| compound | space group | expt. | functional | B0 [GPa] |
|---|---|---|---|---|
| Rb2Li2HgCdS4 | P-4m2 | - | r2SCAN+rVV10 | 30 |
| Ti2Ni | Fd-3m | - | r2SCAN | 151 |
| NbSI2 | C2 | - | r2SCAN+D4 | 20 |
| RuSb4 | P2_1/c | - | r2SCAN+rVV10 | 86 |
| AgUS3 | R-3 | - | r2SCAN | 58 |
| TlIn8Pb2 | I4/mmm | - | r2SCAN | 40 |
| LiSi7B6 | Cmce | - | r2SCAN | 112 |
| Cs2Rb8Cr11Te16 | Cm | - | r2SCAN | 16 |
| Mo2B | Cmcm | Mo2B (I4/mcm): bulk modulus 310 GPa (powder, XRD in a diamond anvil cell to 40 GPa) | r2SCAN | 301 |
| Li2MgGa | R-3m | - | r2SCAN | 35 |
| Po3Se4 | P3_121 | - | r2SCAN+rVV10 | 32 |
| BiO2F | P4/mmm | - | r2SCAN | 83 |
| Li5MgHf18N24 | Cm | - | r2SCAN | 232 |
| Ag4Al | I4/m | - | r2SCAN | 108 |
| CdSb2 | I4_122 | - | r2SCAN+rVV10 | 36 |
| Cs4Al3Ti4BO16 | I-42m | - | r2SCAN | 102 |